Calculated properties

Calculations on trigonal F6 Li2 Zr1 in P3̄1m, no. 162 with optB86b-vdW (remark: without LO-TO splitting) yield an ω_max(Γ) of 568 cm-1.
With r2SCAN0, we obtain for tetragonal Al1 Ge1 Nd1 in I4₁md, no. 109 a formation energy of -0.87 eV per atom.
Measurements on Cd1 Cs1 In1 Te3 (C2/c) find a band gap of 1.78 eV (monoclinic). With G₀W₀@r2SCAN, we obtain for monoclinic Cd1 Cs1 In1 Te3 in C2/c, no. 15 (structure relaxed with r2SCAN+rVV10) a calculated smallest valence-to-conduction band separation at the same k-point of 2.59 eV.
As measured, Mn2B (I4/mcm) has a = 5.149, c = 4.209 Å (tetragonal). With vdW-DF2, we obtain for tetragonal Mn2B in I4/mcm an a-axis lattice constant of 5.141 Å and a c lattice constant of 4.243 Å.
When Br9 Cs3 Sb2 (P-3m1) is measured, the volume is 37.80 Å³/atom (diffraction). With BLYP, we obtain for trigonal Br9 Cs3 Sb2 in P3̄m1, no. 164 an atomic volume of 45.2 Å³ per atom.
Experiment gives Cs2CO3 (P21/c) a formation enthalpy of -271.88 kcal/mol (298 K). Calculations on Cs2CO3 in P21/c with LAK yield a formation energy of -1.91 eV per atom.
With HSE, we obtain for Cs2AgSbCl6 double perovskite in Fm-3m a calculated smallest valence-to-conduction band separation at the same k-point of 3.29 eV.
With HISS, we obtain for rhombohedral B6 Cl1 K3 O10 in R3m, no. 160 (r²SCAN-relaxed geometry) a calculated smallest valence-to-conduction band separation at the same k-point of 7.68 eV.
Calculations on C15 ZrCr2 in Fd-3m with HSE06+D3 yield a μ_spin(Cr) of 3.33 Bohr magnetons.
Calculations on Ba3NiTa2O9 in P-3m1 with PBE0 (remark: of the electrons alone, at long wavelengths) yield a n of 2.07 and an optical birefringence of 0.0142.
In experiments on TmPO4 (I41/amd), the volume is 11.62 Å³/atom (diffraction). With revPBE+D3, we obtain for xenotime TmPO₄ an atomic volume of 11.6 Å³ per atom.
Experimentally, HgSb4S8 (C2/c) has a volume of 24.23 Å³/atom (diffraction). Calculations on livingstonite (HgSb₄S₈) with AM05 yield an atomic volume of 24.0 Å³ per atom.
In the lab, Ag2 O4 W1 (Pnn2) shows an optical gap of 3.22 eV (at an unstated temperature, on a commercial sample). Calculations on orthorhombic Ag2 O4 W1 in Pnn2, no. 34 (r²SCAN-relaxed geometry) with HSE yield a calculated band gap of 2.91 eV.
In the lab, O2 Sr1 (I4/mmm) shows a formation enthalpy of -154 kcal/mol, or -2.23 eV/atom (298 K). With r2SCAN+D4, we obtain for tetragonal O2 Sr1 in I4/mmm, no. 139 a formation energy of -2.13 eV per atom.
As measured, Cl3 Ga1 (C2/m) has a volume of 29.31 Å³/atom (diffraction). With BLYP, we obtain for monoclinic Cl3 Ga1 in C2/m, no. 12 (remark: it relaxed far from the starting structure) an atomic volume of 131.1 Å³ per atom.
Calculations on B27-TiB with GGA-PBEsol yield a net magnetization of 0.00 μB/atom.
With rVV10, we obtain for C14 ScFe₂ a μ_spin(Sc) of 0.36 Bohr magnetons and a μ_spin(Fe) of 1.63 Bohr magnetons.
In the lab, CaMgSiO4 (Pnma) shows a = 11.11, b = 6.389, c = 4.828 Å (diffraction, on the paper's own axes). With r2SCAN+D4, we obtain for monticellite (CaMgSiO₄) in Pnma, no. 62 an a-axis lattice constant of 11.049 Å, a lattice parameter b of 6.350 Å and a c lattice constant of 4.804 Å.
Experiment gives SiC (F-43m) a band gap of 2.36 eV (3C, 300 K). Calculations on 3C-SiC in F-43m with OFR2 yield a calculated band gap of 1.40 eV.
With vdW-DF3-opt2, we obtain for orthorhombic In1 K1 O6 Te2 in Pnma, no. 62 a formation energy of -1.48 eV per atom.
Calculations on tetragonal TlInSe₂ with AM05 yield a formation energy of -0.50 eV per atom.
With HSEsol, we obtain for orthorhombic CrAs a bulk modulus K of 109 GPa.
Measurements on Mg2Si (Fm-3m) find a volume of 21.34 Å³/atom (diffraction). Calculations on Mg2Si in Fm-3m with MACE-MPA-0 (a learned potential that was trained on PBE), at its own relaxed structure and not DFT's yield an atomic volume of 21.3 Å³ per atom.
Calculations on alpha-Na₂IrO₃ with PBEsol, harmonic, on the crystal relaxed again in that (remark: without LO-TO splitting) yield an ω_max(Γ) of 541 cm-1.